tetragonal WMo₈ (I4/mmm, no. 139), +3.6% biaxial strain parallel to (100), zero out-of-plane strain
functional: EAM (force field)
remark: without LO-TO splitting
highest phonon wavenumber at q = 0 (without LO–TO splitting): 229 cm⁻¹

monoclinic Zn₂Y₂Cu₂As₃P (Cm, no. 8)
functional: PBEsol
lowest zone-centre optic mode frequency (negative when imaginary): 65.47 cm⁻¹

Y2Ge2O7 (C2/m)
functional: PBEsol
V/N: 14.0 Å³ per atom
experiment: Y2Ge2O7 (P43212): volume = 13.01 Å³/atom (295 K, diffraction)

tetragonal NiAu₄Cu (P4/mmm, no. 123)
functional: PBEsol
electronic density of states near the Fermi level (within about 0.2 eV): 0.454 states/eV per atom
VRH shear modulus G: 36.63 GPa
modulus of elasticity (Hill average): 102.9 GPa
elastic stiffness constant C11: 214.3 GPa
elastic stiffness constant C12: 153.5 GPa
elastic stiffness constant C13: 171.7 GPa

cubic PdCuZnAl (F4̄3m, no. 216)
functional: HSE06
bulk modulus: 136 GPa

RbScO2 (P63/mmc), -1% uniaxial strain along [1-100]
functional: r2SCAN
strain energy: 0.932 meV per atom
tension-positive uniaxial stress: -2.054 GPa

trigonal Ga₅AlN₄As₂ (P3m1, no. 156), constrained to the Ga₅AlN₄P₂ lattice
functional: PET-MAD-S 1.6 (machine-learned potential)
lowest zone-centre optic mode frequency (negative when imaginary): 42.89 cm⁻¹

rhombohedral Zn₃HgS₂Se₂ (R3m, no. 160)
functional: optB86b-vdW
computed band gap E_g: 0.63 eV

trigonal GaAl₅SbAs₅ (P3m1, no. 156)
functional: GFN1-xTB (tight binding)
remark: without LO-TO splitting
highest phonon wavenumber at q = 0 (without LO–TO splitting): 404 cm⁻¹

cubic MgLaCu₂ (Fm3̄m, no. 225)
functional: optB88-vdW
electronic density of states near the Fermi level (within about 0.2 eV): 0.796 states/eV per atom
mean carrier speed at the Fermi energy: 4.077 10⁵ m/s

CrIrS (Cmcm)
functional: vdW-DF2
lowest zone-centre optic mode frequency (negative when imaginary): 87.93 cm⁻¹

fluorite-type PtSn₂ (Fm3̄m, no. 225)
functional: HSE06
remark: without LO-TO splitting
highest phonon wavenumber at q = 0 (without LO–TO splitting): 147 cm⁻¹

monoclinic HfTi₅Mo₂Ga₄ (C2/m, no. 12), +0.8% equibiaxial strain in (001)
functional: r2SCAN
unit-cell parameter a: 8.736 Å
b lattice parameter: 6.881 Å
length of lattice vector c: 6.837 Å
D_calc: 7.573 g cm⁻³
average nearest-neighbour interatomic distance: 2.722 Å
shortest Hf–neighbor distance in the first coordination shell: 2.734 Å

NaLi2O3 (R32)
functional: HSE06
m_e*: 0.69 m_e

trigonal Li₃LaSb₂ (P3̄m1, no. 164)
functional: LC-ωPBE
lowest zone-centre optic mode frequency (negative when imaginary): 93.12 cm⁻¹

orthorhombic Fe₃NiB₂ (Fmm2, no. 42)
functional: r2SCAN
computed band gap E_g: 0.00 eV

rhombohedral Sr₅Al (R32, no. 155)
functional: HSE06
computed band gap E_g: 0.00 eV

rhombohedral GeSbTe₃ (R3m, no. 160), uniaxial [11̄00] strain of -1.6%
functional: rVV10
remark: without LO-TO splitting
highest phonon wavenumber at q = 0 (without LO–TO splitting): 172 cm⁻¹

monoclinic Ga₄SnO₈ (C2/m, no. 12)
functional: LDA
remark: doubtful: it includes the strain energy of another functional's geometry
E_form: -2.05 eV atom⁻¹

monoclinic Sr₂AuBiO₆ (C2/m, no. 12), +1.6% biaxial strain parallel to (010), zero out-of-plane strain
functional: r2SCAN
average nearest-neighbour interatomic distance: 2.111 Å
shortest Bi–neighbor distance in the first coordination shell: 2.049 Å
distance from Bi to its farthest first-shell neighbor: 2.176 Å

rhombohedral palladium monotelluride (R3m, no. 160)
functional: HSE06
electronic density of states near the Fermi level (within about 0.2 eV): 0.365 states/eV per atom

trigonal SrZrAg₂Zn₂ (P3̄m1, no. 164)
functional: PBEsol
electrical resistivity at 300 K: 31.8 μΩ cm

triclinic Mg₄HfGe₃O₁₂ (P1̄, no. 2)
functional: r2SCAN
V/N: 9.7 Å³ per atom

tetragonal Cd₂SnSiSb₄ (I4̄2m, no. 121)
functional: PBEsol
elastic stiffness constant C33: 65.16 GPa
elastic stiffness constant C44: 24.72 GPa
VRH Poisson's ratio: 0.328
longitudinal wave velocity of the polycrystalline aggregate: 3.560 km s⁻¹
v_t (polycrystal): 1.800 km s⁻¹
Debye temperature from elastic constants: 189.2 K